{"formula": "phosphorus substituted for silicon at the (101) twin boundary in MnP-structured NiSi", "case": "solute coverage 0.99 atoms/nm²", "xc": "DFT-r2SCAN", "remark": "a lower structure may exist", "shortest P–Ni interatomic distance [Å]": 2.18, "shortest P–Si interatomic distance [Å]": 2.66, "Bader charge of the P solute [e]": -0.36, "Δδ_n (normal expansion, relative to clean GB) [Å]": 0.00}
{"formula": "hydroxylated (-111) face of monoclinic-phase HfO2 bearing 2.3 terminal and 2.3 bridging OH groups per square nanometer", "case": "N atom (bonded to H and 2 C, and to Hf of the surface; donating an H bond to O) of intact adsorbed HNEt2, at a coverage of 0.76/nm²", "xc": "HSE06 ΔSCF on r2SCAN+rVV10 geometries", "remark": "its lab check passed, but had no case like this", "N 1s core ionization energy (relative to the vacuum level of the surface with no adsorbate, calibrated using one experimental peak) [eV]": 404.38}
{"formula": "amorphous In-Zn oxide (In:Zn = 1:2)", "case": "hydroxyl's O at interstitial H (charge +1)", "xc": "LAK on r2SCAN geometries", "remark": "such values missed their lab check; a learned potential made the glass; some sites aren't minima in HSE06; some sites include a lasting rearrangement of the glass", "absolute value of C_Q(¹⁷O), averaged over the 9 sites with 1 In + 2 Zn coordination [MHz]": 5.66, "¹⁷O quadrupole coupling constant magnitude C_Q averaged over the 6 sites where the ¹⁷O bonds to 3 Zn [MHz]": 4.51}
{"formula": "the reaction Co(iPr-dad)2* → Co(iPr-dad)* + iPr-dad* on Si-terminated CoSi2(111) precovered with 5.4 Cl per nm²", "case": "1.49 nm² cell, iPr-dad: 1,4-diisopropyl-1,4-diazabutadiene", "xc": "harmonic transition-state theory on RPBE//rev-vdW-DF2", "remark": "DFT didn't follow the whole path; may be too fast, as any rise to the separated fragments isn't counted", "log10(s_r) at 300 °C, with s_r the reactive sticking coefficient without blocking by the layer": -26.4}
{"formula": "polar orthorhombic (Pca21) Hf0.5Zr0.5O2 with Ba on 6.25% of the cation sites and compensating vacancies on 3.12% of the O sites", "case": "film orientation (001), 0% biaxial strain, single quasi-random Hf15Zr15Ba2O62 supercell, lowest unconstrained path located for switching 32 formula units", "xc": "DFT (LDA)", "remark": "not checked against measurements", "ferroelectric switching barrier [meV per formula unit]": 23.5}
{"formula": "reaction Ir(MeCp)(cod)* + O* → Ir(cyclo[CCH2CH2CHCHCH2CH2CH])(MeCp)* + OH* on Ir(111) precovered with 5.0 O per nm²", "case": "1.61 nm² cell, cod: 1,5-cyclooctadiene", "xc": "optB88-vdW//rev-vdW-DF2", "remark": "the same calculation in rev-vdW-DF2 missed its lab check on clean surfaces' barriers; the clean surface's cell may differ in width", "change in apparent activation energy relative to the clean surface, both measured from the gas phase [eV]": 0.11}
{"formula": "Rh", "sg": "Fm-3m", "case": "(110) surface, unreconstructed", "lab value": "work function = 4.8 eV ((110) face)", "xc": "r2SCAN+rVV10 on rescaled PBEsol geometries", "remark": "not checked against measurements", "vacuum work function [eV]": 4.63}
{"formula": "Zr at the Cu(111)/Ta-terminated rock-salt TaN(111) coincidence interface", "case": "Γ = 1/0.72 atoms/nm², 13:9 interface supercell, twisted by 13.9°, TaN lattice strained -2.3% and -2.3%", "xc": "DFT-r2SCAN", "remark": "this method missed its lab check; an idealized interface, with no sites tried inside the TaN; the partner has distorted; the conductor would break within itself first", "Rice-Wang embrittlement energy per solute atom, signed negative for embrittlers and positive for cohesion enhancers, solute ending up on the Cu fracture surface [eV]": 0.00, "change in ideal work of separation per area, solute remaining on the Cu surface [J m-2]": 0.00}
{"formula": "Mg-Ta co-doped h-BN-like GaN (8.33% Mg, 4.17% Ta of cation sites), constrained to be planar", "case": "unstressed, disorder represented by a single Ga42Mg4Ta2N48 quasirandom cell", "xc": "DFT-r2SCAN", "remark": "not checked against measurements", "energy above the wurtzite phase [meV per formula unit]": 398.4}
{"formula": "cerium-doped cubic SrTiO3 (space group Pm-3m), 6.25% Sr-site substitution, 1.0×10²¹ cm⁻³", "case": "periodic neutral impurities, r2SCAN lattice of the undoped host, spin-orbit coupling neglected", "xc": "LAK on r2SCAN geometries", "remark": "not checked against measurements; forms that distort the whole host were lower", "mean energy of the second-lowest majority-spin Ce f level in the conduction band (above the valence band edge) [eV]": 4.25, "bottom of the second-lowest majority-spin Ce f level in the conduction band (above the valence band edge) [eV]": 4.09, "top of the second-lowest majority-spin Ce f level in the conduction band (above the valence band edge) [eV]": 4.51, "filling of the second-lowest majority-spin Ce f level in the conduction band [%]": 0.0, "share on Ce of the second-lowest majority-spin Ce f level in the conduction band [%]": 49}
{"formula": "bilayer of GaSe-type GaInSe2 (Se-In-Ga-Se from the bottom) on GaSe-type GaInSe2 (Se-Ga-In-Se from the bottom) midway between AbbA BaaB and AbbA CbbC stacking", "case": "site letters run upward through the stack, cations lowercase and anions uppercase", "xc": "DFT (LDA)", "remark": "not checked against measurements", "stacking energy relative to AbbA BaaB [meV per unit cell]": 16.29, "interlayer spacing d (between the facing atomic planes) [Å]": 3.100}
{"formula": "one water molecule incorporated either molecularly or dissociatively (two OH) in amorphous GaZnO of composition Ga:Zn = 1:1", "case": "at a site beside a void where it rests at charge 0 as two hydroxyls, with O bonded to Zn at 2.01 Å, Zn at 2.04 Å, Zn at 2.07 Å, and O bonded to Zn at 1.95 Å, Zn at 1.97 Å, Zn at 2.15 Å, Fermi level at the conduction band minimum, against water vapour", "xc": "HSE06 (relaxed in HSE06)", "remark": "a learned potential made the glass; not checked against measurements, and a related check on crystals missed; without dispersion; one site in one model; includes a lasting rearrangement of the glass", "formation energy at charge 0 [eV]": -1.39}
{"formula": "bare Si(111), with adatoms and rest atoms (2×2)", "case": "Cl atom (bonded to Si of the surface) of reacted MoO2Cl2 (split into ClMoO2 (on Si) and Cl (on Si)), at a coverage of 0.65/nm²", "xc": "r2SCAN+rVV10", "remark": "the real surface's full reconstruction is left out; other products may be lower", "chlorine–silicon bond distance to the surface [Å]": 2.09, "z coordinate relative to the highest non-hydrogen atom of the slab without adsorbate [Å]": 0.9}
{"formula": "aqueous reaction of HCl with the In-silicate model cluster [In(OH)3-OSi(OH)3]⁻ to break the In-O bond", "case": "explicit solvation by 3 extra waters, 1 molar etchant in preassociated form, bond from metal to entering group formed first", "xc": "PBE0-D3(BJ)/SMD//B3LYP-D4", "remark": "this method missed its lab check; the metal has fewer neighbors than in many solids, so may react far more easily than its film; the metal may hold too few waters; ωB97M-V's barriers on metals are below measured ones; forms with a further bridge, which can be much lower, were left out", "effective activation Gibbs energy at 25 °C (maximum rise above the lowest preceding minimum, reactants included) [kJ mol⁻¹]": 21.1, "per-bond log10 TST rate (rate in s⁻¹) for 1 M preassociated etchant at T = 25 °C": 9.1}
{"formula": "B at the Ru(0001)/Ti(0001) coincidence interface", "case": "1.01 nm² of interface per solute atom, supercell with 16:13 surface cells, rotation angle 13.9°, in-plane strains in Ti of 2.2% and 2.2%", "xc": "RPBE", "remark": "the same calculation in r2SCAN missed its lab check; an idealized interface, with no sites tried inside the Ti; the conductor would break within itself first", "Rice-Wang embrittlement energy per solute atom, signed negative for embrittlers and positive for cohesion enhancers, solute ending up on the Ti fracture surface [eV]": 0.29}
{"formula": "quartz (O2Si)", "sg": "#154", "case": "lithium in an interstitial position paired with boron incorporated on the silicon sublattice, charge state -1, total spin 1/2, approximate point group C1", "xc": "PBEsol on HSE06 geometries", "remark": "this charge is never the stable one", "net spin magnetization summed over all B sites [electrons]": 0.00, "net spin magnetization summed over all Li sites [electrons]": 0.18, "net spin magnetization summed over all O sites [electrons]": 0.42, "net spin magnetization summed over all Si sites [electrons]": 0.41}